Simulation summary

DFT-r2SCAN run on Ta3Ru4Cd2 (I4/mmm) (remark: the magnetic order is undecided) finished: largest site-resolved magnetic moment = 0.25 μB, μ_0M_s = 0.03 T, modulus of the electron spin polarization P(EF) = 41 %, energy gain of the FM state over the most stable alternative spin configuration = 0.3 meV per magnetic atom
r2SCAN+U run on nickel selenite (No. 62) finished: largest site-resolved magnetic moment = 1.71 μB, μ_0M_s = 0.00 T, energy gain of the FM state over the most stable alternative spin configuration = -19 meV per magnetic atom [expt.: ordered moment 2.11 μB (for Ni, 2.3 K, neutron powder diffraction)]
DFT-r2SCAN run on Hf3Ti2Si3 (P63/mcm) (remark: the magnetic order is undecided) finished: largest site-resolved magnetic moment = 0.20 μB, μ_0M_s = 0.00 T, modulus of the electron spin polarization P(EF) = 0.00 %, energy gain of the FM state over the most stable alternative spin configuration = -1 meV per magnetic atom
DFT-r2SCAN run on Y12Co35AgB24 (Cmmm) (remark: the magnetic order is undecided) finished: largest site-resolved magnetic moment = 0.74 μB, μ_0M_s = 0.01 T, modulus of the electron spin polarization P(EF) = 1 %
r2SCAN+U+rVV10 run on wolframite nickel tungstate finished: largest site-resolved magnetic moment = 1.70 μB, μ_0M_s = 0.00 T, energy gain of the FM state over the most stable alternative spin configuration = -8 meV per magnetic atom [expt.: ordered moment 2.25 μB (for Ni, by neutron diffraction, on a single crystal)]
DFT-r2SCAN run on Sr2Ga (Pnma) finished: largest site-resolved magnetic moment = 0.11 μB, μ_0M_s = 0.00 T, modulus of the electron spin polarization P(EF) = 0.00 %, energy gain of the FM state over the most stable alternative spin configuration = -10 meV per magnetic atom
OFR2 run on B20 FeGe (P213) finished: largest site-resolved magnetic moment = 1.17 μB, μ_0M_s = 0.50 T, modulus of the electron spin polarization P(EF) = 78 %, energy gain of the FM state over the most stable alternative spin configuration = 6 meV per magnetic atom [expt.: ordered moment 1 μB (cubic B20, for Fe, quoted from earlier work), saturation moment per atom 0.5 μB (B20, bulk, field-saturated helimagnet)]
r2SCAN+U+rVV10 run on Na₂Co₅O₁₀ (No. 12) finished: largest site-resolved magnetic moment = 1.07 μB, μ_0M_s = 0.00 T, energy gain of the FM state over the most stable alternative spin configuration = -4 meV per magnetic atom
DFT-HSE06 run on YMn₄Al₇Te₁₆ (No. 81) finished: largest site-resolved magnetic moment = 4.51 μB, μ_0M_s = 0.00 T, energy gain of the FM state over the most stable alternative spin configuration = -3 meV per magnetic atom
DFT-r2SCAN run on BaNbW2N6 (P63/mcm) (remark: the magnetic order is undecided) finished: largest site-resolved magnetic moment = 0.24 μB, μ_0M_s = 0.21 T, modulus of the electron spin polarization P(EF) = 16 %, energy gain of the FM state over the most stable alternative spin configuration = 1 meV per magnetic atom
DFT-r2SCAN run on Mn₃P (No. 82) (remark: the magnetic order is undecided) finished: largest site-resolved magnetic moment = 3.41 μB, μ_0M_s = 0.00 T, modulus of the electron spin polarization P(EF) = 0.00 %, energy gain of the FM state over the most stable alternative spin configuration = -56 meV per magnetic atom
DFT-r2SCAN run on FeW₇Se₁₆ (No. 187) (remark: the magnetic order is undecided) finished: largest site-resolved magnetic moment = 2.69 μB, μ_0M_s = 0.04 T, modulus of the electron spin polarization P(EF) = 100 %, energy gain of the FM state over the most stable alternative spin configuration = 0.0 meV per magnetic atom
DFT-r2SCAN run on CoGe (Pnma) finished: largest site-resolved magnetic moment = 1.03 μB, μ_0M_s = 0.00 T, energy gain of the FM state over the most stable alternative spin configuration = -55.2 meV per magnetic atom
DFT-r2SCAN run on Ni₅Sn (No. 12) (remark: the magnetic order is undecided) finished: largest site-resolved magnetic moment = 0.50 μB, μ_0M_s = 0.28 T, modulus of the electron spin polarization P(EF) = 61 %, energy gain of the FM state over the most stable alternative spin configuration = 3 meV per magnetic atom
DFT-HSE06 run on SrMn3GaAl7Te16 (P1) (remark: the magnetic order is undecided) finished: largest site-resolved magnetic moment = 4.54 μB, μ_0M_s = 0.06 T, energy gain of the FM state over the most stable alternative spin configuration = -2 meV per magnetic atom
r2SCAN+U+rVV10 run on Cu2(HCO3)(NO3)3 (P-1) (remark: the magnetic order is undecided) finished: largest site-resolved magnetic moment = 0.74 μB, μ_0M_s = 0.00 T, energy gain of the FM state over the most stable alternative spin configuration = -0.8 meV per magnetic atom